LaRhAl4Si2 (P4/mmm) / r2SCAN / average volume per atom 18.1 Å³ per atom
CuIn2GeO6 (Pnma) / r2SCAN / average volume per atom 13.0 Å³ per atom
Cs3Mn3InAsF9 (P-421m) / r2SCAN / average volume per atom 17.6 Å³ per atom
Ni4AlSi3 (Pm) / r2SCAN / average volume per atom 12.1 Å³ per atom
CaRu2O6 (P-31m) / r2SCAN / average volume per atom 12.7 Å³ per atom
Sn2MoO7 (P21/c) / r2SCAN+rVV10 / average volume per atom 12.1 Å³ per atom
barium zirconium selenide (Pnma) / r2SCAN+rVV10 / average volume per atom 28.1 Å³ per atom
AgBr (P-421m) / r2SCAN / average volume per atom 25.2 Å³ per atom; vs experimental value: AgBr (Fm-3m): volume 24.07 Å³/atom (diffraction)